DFT (r2SCAN) run on As2CaCu2La in #164, same cell size and shape as CaLaPd2As2 finished: N(E) within ~0.2 eV of EF = 0.315 states/eV per atom
rev-vdW-DF2 run on GeScSe3 in #36, biaxially strained by -0.5% in the (010) plane finished: N(E) within ~0.2 eV of EF = 0.275 states/eV per atom
SG4 run on CdCu2PbS2Se2 in #5, +1.2% shear, axes [010] and [100] finished: N(E) within ~0.2 eV of EF = 0.239 states/eV per atom, E_strain = 0.263 meV per atom, shear component of the stress tensor = 0.303 GPa
DFT (r2SCAN) run on Cu3HgTi4 in #139 finished: N(E) within ~0.2 eV of EF = 1.172 states/eV per atom
OFR2 run on C4SiTa2W in #156 finished: N(E) within ~0.2 eV of EF = 0.488 states/eV per atom
DFT (LDA) run on Zr3NbPd2 in P4/mmm finished: N(E) within ~0.2 eV of EF = 1.091 states/eV per atom
SOGGA run on CrMgO2 in #123 (remark: not the ground state) finished: N(E) within ~0.2 eV of EF = 0.290 states/eV per atom, mean Fermi speed = 4.651 10⁵ m/s, spin polarization near the Fermi level = 45.06 %, largest local magnetic moment (spin contribution) = 3.346 μ_B
optB86b-vdW run on AuLaZn3 in #107, same cell size and shape as SrAuZn3 finished: N(E) within ~0.2 eV of EF = 0.740 states/eV per atom
optB88-vdW+SOC run on Fe3VZr2 in #166, under an applied pressure of 16 GPa finished: N(E) within ~0.2 eV of EF = 1.100 states/eV per atom, largest local magnetic moment (spin contribution) = 0.940 μ_B, maximum absolute m_orb over all atomic sites = 0.043 μ_B
HSEsol run on HfN3TiZr in #156 finished: N(E) within ~0.2 eV of EF = 0.293 states/eV per atom
r2SCAN+D3(BJ) run on Ta2Mo3C2N3 in P-6m2 finished: N(E) within ~0.2 eV of EF = 0.269 states/eV per atom
r2SCAN+SOC run on GaLiY in #194, under an applied pressure of 4 GPa finished: N(E) within ~0.2 eV of EF = 0.916 states/eV per atom
LAK run on CoNZn3 in #123, +1% axial strain in the [001] direction finished: N(E) within ~0.2 eV of EF = 0.301 states/eV per atom, spin polarization near the Fermi level = -19.50 %, largest local magnetic moment (spin contribution) = 1.186 μ_B
DFT (r2SCAN) run on AlBaIn in #139 finished: N(E) within ~0.2 eV of EF = 0.512 states/eV per atom
optB86b-vdW run on ordered Hf0.5Zr0.5TaGe in #107 finished: N(E) within ~0.2 eV of EF = 0.468 states/eV per atom
PBEsol+SOC run on CoSi2WZr in #119, biaxially strained by +3% in the (110) plane finished: N(E) within ~0.2 eV of EF = 0.909 states/eV per atom, largest local magnetic moment (spin contribution) = 1.053 μ_B, maximum absolute m_orb over all atomic sites = 0.049 μ_B
vdW-DF-C09 run on 1T-niobium(IV) selenide, +5.4% shear, axes [11-20] and [0001] finished: N(E) within ~0.2 eV of EF = 0.579 states/eV per atom, mean Fermi speed = 4.805 10⁵ m/s, E_strain = 4.393 meV per atom, shear component of the stress tensor = 1.188 GPa
DFT (r2SCAN) run on Au2In3Sc2Zn in #115, same cell size and shape as Mg3Sc2Au2Zn finished: N(E) within ~0.2 eV of EF = 0.453 states/eV per atom
HSEsol run on NiPt in #123, same cell size and shape as RuPt finished: N(E) within ~0.2 eV of EF = 0.400 states/eV per atom, spin polarization near the Fermi level = -40.89 %, largest local magnetic moment (spin contribution) = 1.284 μ_B; vs lab value: unstrained Ni0.5Pt0.5 (alloy, Fm-3m): ordered moment = 0.28 μB (for Ni, magnetic diffuse neutron scattering)
rev-vdW-DF2 run on AgZn2Zr3 in #123, biaxially strained by +1.6% in the (001) plane, cell otherwise fixed finished: N(E) within ~0.2 eV of EF = 0.708 states/eV per atom
DFT (LDA) run on CuPd2Zn in #99 finished: N(E) within ~0.2 eV of EF = 0.345 states/eV per atom, mean Fermi speed = 7.052 10⁵ m/s
DFT-PBEsol run on AlB2-type hafnium diboride, biaxially strained by +2.25% in the (10-10) plane finished: N(E) within ~0.2 eV of EF = 0.097 states/eV per atom, E_strain = 18.82 meV per atom, average in-plane stress (tensile positive) = 13.34 GPa
HSEsol run on HfPt4 in #87, same cell size and shape as VPt4 finished: N(E) within ~0.2 eV of EF = 0.629 states/eV per atom
r2SCAN+rVV10 run on AlGa2Mn3 in #65 finished: N(E) within ~0.2 eV of EF = 0.443 states/eV per atom, spin polarization near the Fermi level = -33.82 %, largest local magnetic moment (spin contribution) = 2.971 μ_B
DFT (r2SCAN) run on CuY3 in #123 finished: N(E) within ~0.2 eV of EF = 1.405 states/eV per atom, mean Fermi speed = 2.394 10⁵ m/s, Drude ħω_p (rms average over x, y and z) = 3.442 eV, free-carrier plasma energy in the ab plane = 3.924 eV, free-carrier plasma energy in the c direction = 2.175 eV, (ρλ)_avg over directions = 13.21 10⁻¹⁶ Ω m²
DFT (r2SCAN) run on Zr3MoSi2 in Cmmm finished: N(E) within ~0.2 eV of EF = 0.665 states/eV per atom
BLYP run on N2VZn in #166 finished: N(E) within ~0.2 eV of EF = 0.709 states/eV per atom, mean Fermi speed = 2.462 10⁵ m/s
DFT-PBEsol run on CuGeTe in #31, same cell size and shape as PdGeTe finished: N(E) within ~0.2 eV of EF = 0.492 states/eV per atom, Drude ħω_p (rms average over x, y and z) = 5.022 eV, (ρλ)_avg over directions = 12.96 10⁻¹⁶ Ω m²
r2SCAN+SOC run on PbSiSn8 in #82 finished: N(E) within ~0.2 eV of EF = 0.038 states/eV per atom
HSE03+SOC run on η-AuSn4 in #68 finished: N(E) within ~0.2 eV of EF = 0.408 states/eV per atom
DFT-PBEsol run on Pd5Hf in Cmmm finished: N(E) within ~0.2 eV of EF = 0.452 states/eV per atom
WC run on Pd5Ta in #65 finished: N(E) within ~0.2 eV of EF = 0.527 states/eV per atom